Pt5Cd in P4/mmm | LDA (remark: doubtful: it includes the strain energy of another functional's geometry) | formation energy -0.07 eV/atom
Mg2Pt4Zn2B in I4/mmm | r2SCAN | formation energy -0.61 eV/atom
SrLaZn3In in P3m1 | r2SCAN | formation energy -0.42 eV/atom
SnHfO3 in R3m, started as R3c | PBEsol | formation energy -2.56 eV/atom
KAg2PTe4 in I-42m | PBEsol | formation energy -0.13 eV/atom
LiCu3TiS4 in P-43m | r2SCAN | formation energy -0.99 eV/atom
ScAl2Ga2N5 in R3m | LDA | formation energy -1.34 eV/atom
AlFBrI in R3m | SevenNet-l3i5+D3(BJ) (machine-learned potential) | formation energy -1.34 eV/atom
InGa2PSb2 in I-4m2 | r2SCAN | formation energy -0.23 eV/atom
CdHg3S3Te in Pmn21 | LDA | formation energy -0.31 eV/atom
SrB2SiS6 in P1 | PBEsol | formation energy -0.91 eV/atom
HgSbO2I in P21/m | r²SCAN+D3(BJ) | formation energy -0.95 eV/atom
AgHg2AlSe2S2 in Cm | r2SCAN | formation energy -0.48 eV/atom
MgLuCuP2 in P3m1 | r²SCAN+SOC (remark: doubtful: it includes the strain energy of another functional's geometry) | formation energy -1.02 eV/atom
LuRh2PtB in P4/mmm | r²SCAN-L | formation energy -0.84 eV/atom
Ba2H2Br3Cl in Pm | PBEsol | formation energy -1.84 eV/atom
CuInSiS4 in I-4 | LDA | formation energy -0.67 eV/atom
Sc5Nb2O12 in C2/m | BEEF-vdW | formation energy -3.22 eV/atom
Zn2Al2O5 in Ima2 | r2SCAN | formation energy -2.45 eV/atom
InAl5Sb6 in C222 | LAK (remark: doubtful: it includes the strain energy of another functional's geometry) | formation energy -0.25 eV/atom
ZrNbGa2Sb2 in P4mm | HSE06 | formation energy -0.43 eV/atom
LiVO3 (lithium metavanadate) in Cm | r2SCAN | formation energy -2.48 eV/atom
TaNi6Ga in P4/mmm | PBEsol | formation energy -0.40 eV/atom
ZnHgTi2O6 in R3 | MACE-MPA-0 (machine-learned potential) | formation energy -2.27 eV/atom
TiNiCuAl in F-43m | MACE-MPA-0 (machine-learned potential) | formation energy -0.47 eV/atom
Zr3GaC in Pm-3m | HSE06 | formation energy -0.66 eV/atom
EuGe2-type calcium disilicide | PBEsol | formation energy -0.41 eV/atom [measured: CaSi2 (6-layer polytype, R-3m): formation enthalpy -113.4 kJ/mol (powder, 298 K, Knudsen effusion mass spectrometry and microbalance)]
SrAgRhH6 in F-43m | PBEsol | formation energy -0.35 eV/atom
Li2SrI4 in C2/m | WC | formation energy -1.58 eV/atom
BaCaOTe in P6_3mc | LDA | formation energy -2.25 eV/atom
BaAuGa2Al in I-4m2 | r2SCAN | formation energy -0.52 eV/atom
Ag2HgGeSe4 in I-42m | PBEsol | formation energy -0.17 eV/atom